With r²SCAN, of the electrons alone, at long wavelengths, we obtain for Be2 K2 O3 in P-1 a refractive index of 1.531 and a birefringence of 0.032.

Calculations on N1 O1 P1 Th2 in Amm2 with DFT (r2SCAN) yield an electronic permittivity by r2SCAN of 8.78.

In the lab, Rb2WO4 (C2/m) shows a volume of 20.38 Å³/atom (diffraction). With DFT (r2SCAN), we obtain for rubidium tungstate (Rb2WO4) in C2/m a volume of 20.4 Å³/atom.

Calculations on O5 Sn1 Ti2 in Pmmn with DFT (r2SCAN) yield a volume of 12.8 Å³/atom.

With r²SCAN+rVV10, we obtain for As2 Li4 Zn1 in Pmn2_1 an energy of formation of -0.71 eV/atom.

With hybrid DFT (HSE06), we obtain for N3 Na1 Zr2 in P-3m1 a calculated least direct gap of 3.44 eV.

With hybrid DFT (HSE06), we obtain for Cu1 Sb1 Zn1 in F-43m a net moment of 0.00 μB/atom.

Calculations on As2 Li2 O8 Th5 in I4/mmm with hybrid DFT (HSE06) yield a calculated band gap of 1.60 eV.

With DFT (PBEsol), we obtain for LaSbSe in I4/mmm a volume of 27.1 Å³/atom.

With DFT (r2SCAN), we obtain for Pb2RhF7 in P21/c (remark: without LO-TO splitting) a top optical phonon of 536 cm-1.

With r²SCAN+rVV10, we obtain for barium zirconium selenide (BaZrSe3) in Cmc2_1 an energy of formation of -1.89 eV/atom.

With optB86b-vdW, we obtain for Mo1 Te4 W1 in P-6m2 a density of 8.54 g/cm³ and an energy above competing phases of 18 meV/atom.